Computed values

When disodium selenate (Na₂SeO₄) (Fddd) (under uniaxial strain of +1.6% in the [001] direction) is calculated with DFT (PBE), the E_strain is 0.784 meV/atom and the longitudinal stress in uniaxial tension (+) or compression (−) is 1.174 GPa.
When rutile-type zirconium(IV) oxide (P4₂/mnm) ((001) biaxial strain, ε = +1.2%) is calculated with PET-MAD-S 1.6 (machine-learned potential) (remark: without LO-TO splitting), the highest-frequency Γ mode without LO–TO splitting is 754 cm⁻¹. Measurements on unstrained ZrO2 (monoclinic, P21/c) find a highest zone-centre phonon of 753 cm⁻¹ (powder, Raman spectroscopy).
When WRu₃ (P2/m) (using the WMo₃ cell parameters) is calculated with PBE+SOC, the near-Fermi-level density of states (DOS, window half-width ≈ 0.2 eV) is 0.975 states/eV per atom and the mean Fermi velocity ⟨v_F⟩ is 3.206 10⁵ m/s.
We ran PET-MAD-S 1.6 (machine-learned potential) on Na₂NCl (P-6m2) (remark: without LO-TO splitting) and found that its highest-frequency Γ mode without LO–TO splitting is 1432 cm⁻¹.
We ran revTPSS on Sn₄SSe₅Te₂ (P3m1) ((0001) biaxial strain, ε = +3%) and found that its near-Fermi-level density of states (DOS, window half-width ≈ 0.4 eV) is 0.281 states/eV per atom.
We ran DFT (PBEsol) on Sr₂FeTaO₆ (P4/mmm) and found that its total magnetic moment per atom is 0.36 μB/atom.
When NiAl₂ (P-3m1) (under uniaxial strain of -0.8% in the [0001] direction) is calculated with rev-vdW-DF2, the wavenumber of the lowest-lying optical phonon at the Brillouin zone centre (negative if imaginary) is 169.5 cm⁻¹.
When GaAl₂P₂As (P3m1) is calculated with MACE-MPA-0 (machine-learned potential), the formation energy is -0.51 eV per atom.
When VSnSe4 (P-3m1) (-3.6% biaxial strain in the (0001) plane) is calculated with PBE+D3(BJ), the out-of-plane strain normal to (0001) is 4.036 %.
When InScNAs (P3m1) is calculated with DFT (PBE), the V/N is 20.9 Å3/atom.
When CsN₂ (I4/mmm) (using the CsO₂ cell parameters) is calculated with DFT (PBEsol) (remark: without LO-TO splitting), the highest-frequency Γ mode without LO–TO splitting is 1984 cm⁻¹.
When hexagonal La2O3 (P-3m1) is calculated with DFT (PBE), the wavenumber of the lowest-lying optical phonon at the Brillouin zone centre (negative if imaginary) is 97.66 cm⁻¹, the mean clamped-ion dielectric constant is 4.757, the zero-frequency electronic refractive index (directional average) is 2.181 and the optical anisotropy Δn (n_e − n_o) is -0.029. Experimentally, it has an electronic permittivity of 4 (refractive index squared) and a refractive index of 1.89 (at 2000 nm).
We ran PBE+D3(BJ) on Ti₄S₃Se₃Te₂ (Pm) and found that its V/N is 21.3 Å3/atom.
When RhIrO₄ (Cmmm) (under +2.25% shear between [100] and [001]) is calculated with DFT (r2SCAN), the theoretical bandgap energy is 0.00 eV.
When L11 PdPt is calculated with DFT (r2SCAN), the near-Fermi-level density of states (DOS, window half-width ≈ 0.2 eV) is 1.773 states/eV per atom and the mean Fermi velocity ⟨v_F⟩ is 3.506 10⁵ m/s.
We ran rigid-ion Morse (force field) on MgZnO₂ (R3m) and found that its V/N is 11.9 Å3/atom.
We ran DFT (PBEsol) on nickel gallium oxide (NiGa₂O₄) (R3m) and found that its total magnetic moment per atom is 0.00 μB/atom.
When Cs₂MnS₂ (Ibam) is calculated with revPBE, the formation energy is -1.19 eV per atom.
When Nb₂W₂S₃Se₅ (P3m1) is calculated with optB86b-vdW (remark: doubtful: it includes the strain energy of another functional's geometry), the formation energy is -0.82 eV per atom.
When Cu2SSe (P3m1) (+1.5% uniaxial strain along [0001]) is calculated with DFT (PBE), the a-axis lattice constant is 3.878 angstrom, the c lattice constant is 17.38 angstrom, the crystal density is 5.239 g/cm3, the mean nearest-neighbour distance is 2.315 angstrom, the shortest S–X distance (X in the first shell) is 2.246 angstrom and the longest S–neighbour distance in the first coordination sphere is 2.419 angstrom.
When Ge3SiO8 (Immm) is calculated with MACE-MPA-0 (machine-learned potential), the V/N is 9.3 Å3/atom.
We ran DFT-LDA on Mn2CO (R-3m) and found that its total magnetic moment per atom is 1.27 μB/atom.
When SrSc₂NbO₆ (R32) (at 4.5 GPa) is calculated with DFT (PBEsol), the V/N is 12.1 Å3/atom.
We ran PBE+D3(BJ) on WMo3S8 (Pmm2) (+2% biaxial strain in the (010) plane) and found that its theoretical direct band gap is 1.248 eV.